- monoclinic TiSnSe4 [P2/m, monoclinic], two-dimensional crystal, layer number N = 1: DFT-LDA work function Φ 5.9 eV
- rhombohedral RhCo [R-3m, rhombohedral], (11-20) surface, d_slab = 9.1 Å: DFT (PBE) work function Φ 4.5 eV
- tetragonal AgCuSn [I4/mmm, tetragonal], (100) surface, d_slab = 6.2 Å: DFT (PBEsol) (remark: doubtful: the cells may differ in a second way, such as a distortion that only some of them made, so their differences needn't come from the stated change) work function Φ 4.4 eV
- orthorhombic TiGeSi [Fdd2, orthorhombic], (010) surface, d_slab = 4.3 Å: DFT (PBEsol) work function Φ 4.2 eV
- WC-type NbN, (11-20) surface, d_slab = 7.3 Å: PW91 work function Φ 3.7 eV; vs expt.: NbN (phase not stated): work function = 3.92 eV
- γ-TiCu [P4/nmm, tetragonal], (001) surface, d_slab = 5.8 Å: DFT (PBEsol) work function Φ 4.2 eV
- tetragonal Hf2CN [P4/mmm, tetragonal], (110) surface, d_slab = 4.6 Å: DFT (PBE) work function Φ 2.6 eV
- Ni2GeSi [P21/m], (010) surface, 3.4 Å film: RPBE work function Φ 4.4 eV
- tetragonal Ni2B [I4/mcm, tetragonal], (101) surface, d_slab = 6.4 Å: r2SCAN meta-GGA work function Φ 4.9 eV
- monoclinic Cu2NiSn [P21/m, monoclinic], (010) surface, d_slab = 6.4 Å: r2SCAN meta-GGA work function Φ 4.7 eV
- trigonal Sc2YN3 [P-3m1, trigonal], (10-10) surface, d_slab = 11.3 Å: DFT (PBEsol) work function Φ 3.6 eV
- hexagonal HfTi3 [P63/mmc, hexagonal], (0001) surface, d_slab = 4.7 Å: DFT (PBEsol) work function Φ 4.0 eV
- tetragonal Fe2Si [I4/mmm, tetragonal], (001) surface, d_slab = 13.2 Å: DFT (PBEsol) work function Φ 4.6 eV
- VOCl, v_O[0] center in a sheet, 24 atoms per supercell: DFT (PBEsol) work function Φ 5.2 eV
- IrPtAl3 [P3m1], (11-20) surface, 6.3 Å film: WC work function Φ 4.9 eV
- orthorhombic GeSi4C [Imm2, orthorhombic], (010) surface, d_slab = 3.7 Å: DFT (PBEsol) work function Φ 4.7 eV
- cubic MgLuLi2 [Fm-3m, cubic], (110) surface, d_slab = 5.0 Å: WC work function Φ 2.6 eV
- SrBi3, film with its surfaces parallel to the (111) planes, t ≈ 12 Å, outermost Bi atoms replaced with Sn: PBE+D3(BJ) work function Φ 3.4 eV
- Pt2GeSi [Pmc21], (010) surface, 11.9 Å film: DFT-LDA work function Φ 4.9 eV
- B20 NiSi [P213, cubic], (001) surface, d_slab = 6.7 Å: DFT (PBEsol) work function Φ 4.7 eV; vs expt.: NiSi (Pnma): work function = 4.84 eV
- 1T'-MoTe2, two-dimensional crystal, layer number N = 1: PBE+rVV10L work function Φ 4.5 eV; vs expt.: MoTe2 (1T' (monoclinic), P21/m): work function = 4.5 eV (film, UPS)
- orthorhombic PdAuSn8 [C222, orthorhombic], (010) surface, d_slab = 17.3 Å: DFT (PBEsol) work function Φ 4.1 eV
- orthorhombic TiNbSi4 [Amm2, orthorhombic], (010) surface, d_slab = 7.0 Å: r2SCAN meta-GGA work function Φ 4.7 eV
- orthorhombic ZrTa2C3 [Immm, orthorhombic], (001) surface, d_slab = 19.3 Å: vdW-DF-cx work function Φ 4.1 eV